Simulation summary

| compound | space group | case | theory | remark | result | expt. |
|---|---|---|---|---|---|---|
| CO$_2$ | P4$_2$/mnm, no. 136 | 4 GPa | HSE06+D3 | - | lowest ω$_{opt}$(Γ) (< 0 if imaginary) 134.0 1/cm | - |
| Si-III | - | (001) plane strained biaxially by -3% | PBEsol | metallic, and in good metals electrons carry most of the heat; the lattice part leaves out scattering by electrons, so may be too high | lowest ω$_{opt}$(Γ) (< 0 if imaginary) 135.3 1/cm; Tr(κ$_L$)/3 at 300 K 5.597 W/mK; Tr(κ$_L$)/3 at 300 K with zero isotopic mass variance 5.628 W/mK | unstrained Si (Ia-3): thermal conductivity 20 W/(m K) (polycrystal, 300 K, measured total) |
| ZrNi$_2$Ge | P6$_3$/mmc, no. 194 | - | MACE-MPA-0 (machine-learned potential) | without LO-TO splitting | highest phonon wavenumber at q = 0 (without LO–TO splitting) 242 1/cm | - |
| Ba3SrCa2F6 | C2/m | - | AM05 | doubtful: it includes the strain energy of another functional's geometry | energy relative to the composition-weighted average of BaCaF$_2$ and BaSrF$_2$ in their R-3m forms 2.016 meV atom⁻¹ | - |
| RbTaSCl$_4$ | C2, no. 5 | - | rVV10 | - | average electron effective mass 1.49 mₑ | - |
| Ba$_2$IrNiO$_6$ | Fm-3m, no. 225 | (001) plane strained biaxially by +1% | PET-OMat-S (machine-learned potential) | - | lowest ω$_{opt}$(Γ) (< 0 if imaginary) 91.15 1/cm | - |
| FeSi | Pm-3m | -2% biaxial strain in the (110) plane | r²SCAN | without LO-TO splitting | highest phonon wavenumber at q = 0 (without LO–TO splitting) 402 1/cm | unstrained FeSi (cubic B20, P213): highest zone-centre phonon 436 cm⁻¹ (Raman scattering) |
| BeMg$_3$TeS$_3$ | Cm, no. 8 | - | r²SCAN | - | mean shortest distance from Te to any other atom 2.426 Å; mean shortest distance from S to any other atom 2.292 Å | - |
| RhAuSn$_2$ | P-3m1, no. 164 | - | HSE06 | doubtful | average band velocity magnitude at E$_F$ 10.63 10⁵ m/s | - |
| MnNi$_7$ | Fm-3m, no. 225 | - | MACE-MPA-0 (machine-learned potential) | - | lowest ω$_{opt}$(Γ) (< 0 if imaginary) 124.8 1/cm | - |
| Cu$_2$C | Fm-3m, no. 225 | - | PBEsol | - | heat of formation 0.88 eV per atom | - |
| Li$_3$SbS$_4$ | I-42m, no. 121 | - | TPSSh | - | computed energy band gap 3.13 eV | - |